DFT results

* alpha-cristobalite-like CO2 (P41212): GGA-PBEsol frequency of the lowest Γ-point optical mode (negative values denote imaginary frequencies) 159.2 1/cm, ⟨ε_∞⟩ 3.309
* InGa2Sb3 (P63mc): GGA-PBE frequency of the lowest Γ-point optical mode (negative values denote imaginary frequencies) 24.79 1/cm
* hexagonal close-packed Re, +3% (11-20) biaxial strain: PET-OMat-S (machine-learned potential) frequency of the lowest Γ-point optical mode (negative values denote imaginary frequencies) 81.94 1/cm
* Cd2AsCl (P3m1): GGA-PBE frequency of the lowest Γ-point optical mode (negative values denote imaginary frequencies) 28.98 1/cm
* Ag2FBr (Amm2): PET-MAD-S 1.6 (machine-learned potential) frequency of the lowest Γ-point optical mode (negative values denote imaginary frequencies) -30.99 1/cm
* WMoS4, sheet, -2% biaxial strain in its plane: GFN1-xTB (tight binding) frequency of the lowest Γ-point optical mode (negative values denote imaginary frequencies) 122.6 1/cm
* BaFCl (P4/nmm), keeping the PbFCl lattice: PET-OMat-S (machine-learned potential) frequency of the lowest Γ-point optical mode (negative values denote imaginary frequencies) 81.19 1/cm
* GdTiO2S (P4/mmm): MACE-MPA-0 (machine-learned potential) frequency of the lowest Γ-point optical mode (negative values denote imaginary frequencies) -184.9 1/cm
* SnGeO4 (Cmmm), +2.25% [010]/[001] shear strain: SevenNet-0 (machine-learned potential) frequency of the lowest Γ-point optical mode (negative values denote imaginary frequencies) 131.6 1/cm
* Al7Ni (Cmmm): EAM (force field) frequency of the lowest Γ-point optical mode (negative values denote imaginary frequencies) 78.33 1/cm
* rock-salt TiN (Fm-3m), +3.6% shear strain between [110] and [001]: PET-OMAD-S (machine-learned potential) frequency of the lowest Γ-point optical mode (negative values denote imaginary frequencies) 526.5 1/cm
* AsTe (Fm-3m), -1% (001) biaxial strain: GGA-PBEsol frequency of the lowest Γ-point optical mode (negative values denote imaginary frequencies) 153.9 1/cm
* ZnCaGeSe3 (P-6): r²SCAN frequency of the lowest Γ-point optical mode (negative values denote imaginary frequencies) -141.0 1/cm
* 2H-SiC, +1.5% (10-10) biaxial strain: GGA-PBEsol frequency of the lowest Γ-point optical mode (negative values denote imaginary frequencies) 252.7 1/cm, ⟨ε_∞⟩ 7.243, polarization-averaged long-wavelength refractive index 2.691; vs lab value: unstrained SiC (2H, P63mc): refractive index = 2.6686 (at 500 nm); unstrained SiC (P63mc): electronic permittivity = 6.84 (along c, long-wavelength limit of Cauchy fit to measured indices)
* CdK2F2Br2 (P4/mmm): SevenNet-l3i5+D3(BJ) (machine-learned potential) frequency of the lowest Γ-point optical mode (negative values denote imaginary frequencies) 46.66 1/cm
* BaI2 (Fm-3m): GGA-PBEsol frequency of the lowest Γ-point optical mode (negative values denote imaginary frequencies) 78.68 1/cm, ⟨ε_∞⟩ 4.015, polarization-averaged long-wavelength refractive index 2.004, birefringence n_∥ − n_⊥ relative to the optic axis 0.000
* SiSn (Pmma): LDA (remark: doubtful: the k-mesh, or the interpolation on it, may be too coarse) frequency of the lowest Γ-point optical mode (negative values denote imaginary frequencies) -61.36 1/cm
* Ga3InO6 (R3), uniaxial strain ε = +1.2% along [0001]: PET-OMAD-S (machine-learned potential) frequency of the lowest Γ-point optical mode (negative values denote imaginary frequencies) 133.9 1/cm
* PdS2 (Pa-3), keeping the PdSe2 lattice: GGA-PBEsol frequency of the lowest Γ-point optical mode (negative values denote imaginary frequencies) 77.68 1/cm
* SiGe (P-3m1), uniaxial strain ε = -3% along [0001]: PET-OMat-S (machine-learned potential) frequency of the lowest Γ-point optical mode (negative values denote imaginary frequencies) 64.86 1/cm
* ScAsSe2Te (R3m): PBE+D3(BJ) frequency of the lowest Γ-point optical mode (negative values denote imaginary frequencies) 56.68 1/cm
* In4SbAs3 (P-43m): PET-OMAD-S (machine-learned potential) frequency of the lowest Γ-point optical mode (negative values denote imaginary frequencies) 47.17 1/cm
* In5P3As2 (R3m): GFN1-xTB (tight binding) frequency of the lowest Γ-point optical mode (negative values denote imaginary frequencies) 23.95 1/cm
* Al4C2Ge (R3m): PET-OMat-S (machine-learned potential) frequency of the lowest Γ-point optical mode (negative values denote imaginary frequencies) 56.46 1/cm